Formula & Space group & Case & Theory & Calculated band gap [eV] & experimental value \\
\hline
LuHOSe & #11 & - & DFT (LDA) & 2.01 & - \\
LiBeZrAu & #216 & - & DFT-HSE06 & 1.22 & - \\
Ca$_{2}$Ni$_{3}$ & #164 & on the lattice of Sr2Ni3 & DFT-HSE06 & 0.00 & - \\
BeCuAlSe3 & Cm & - & MVS & 1.99 & - \\
ordered Mg$_{0.4}$Zn$_{0.6}$S$_{0.8}$Te$_{0.2}$ & #160 & - & DFT-r2SCAN & 0.72 & - \\
delafossite AgInO$_{2}$ & - & +2% uniaxial strain along [11-20], other dimensions held & DFT-r2SCAN & 0.64 & unstrained AgInO2 (3-layer polytype, R-3m): band gap 2.05 eV (powder, diffuse reflectance) \\
Ba$_{2}$CaWO$_{6}$ & #12 & +2% uniaxial strain along [001], other dimensions held & DFT-r2SCAN & 3.30 & unstrained Ba2CaWO6 (I4/m): optical gap 3.6 eV (at room temperature, from the onset of optical absorption) \\
ZrTaSi & I4/mmm & +1.5% shear strain between [001] and [100] & DFT-HSE06 & 0.00 & - \\
ordered NaAuSe$_{1.5}$S$_{0.5}$ & #38 & - & r²SCAN+SOC & 0.73 & - \\
Y2PdAl6 & P-3m1 & - & HISS & 0.00 & - \\
Si$_{2}$SeS$_{2}$ & #9 & - & revPBE0 & 3.55 & - \\
BiSeO & I4/mmm & -1% uniaxial strain along [001] & DFT-PBEsol & 0.21 & - \\
ZrSnPtS$_{6}$ & #156 & - & rVV10 & 0.51 & - \\
L12-ordered CrPt$_{3}$ & - & -0.75% biaxial strain in the (001) plane & DFT-HSE06 & 0.00 & - \\
InGaZnO$_{4}$ & #160 & +1.5% uniaxial strain along [1-100] & DD-r²SCANH+SOC & 3.97 & unstrained InGaZnO4 (R-3m): band gap 3.5 eV (single crystal) \\
Sb$_{2}$Se$_{2}$Te & #166 & - & HSE12s+SOC & 0.46 & - \\
Sn$_{2}$P$_{2}$Te$_{5}$ & #164 & - & DFT-HSE06 & 0.19 & - \\
ordered Sr$_{0.5}$Ca$_{0.5}$RhGe & #99 & - & DFT-HSE06 & 0.00 & - \\
GaB$_{3}$As$_{2}$PSb & #8 & - & DFT-HSE06 & 0.47 & - \\
Sc$_{2}$HfN$_{2}$ & #166 & - & r²SCAN+D3(BJ) & 0.00 & - \\
TiSiC$_{2}$ & #156 & at 12 GPa & TPSS & 1.04 & - \\
Na$_{2}$Se$_{5}$ & #12 & - & TPSS & 0.43 & - \\
Si$_{2}$CN$_{4}$ & #41 & +1.5% shear strain between [001] and [100] & r²SCAN+D3(BJ)-ATM & 4.95 & - \\
Mg$_{2}$ZnO$_{3}$ & #9 & - & DFT-HSE06 & 4.15 & - \\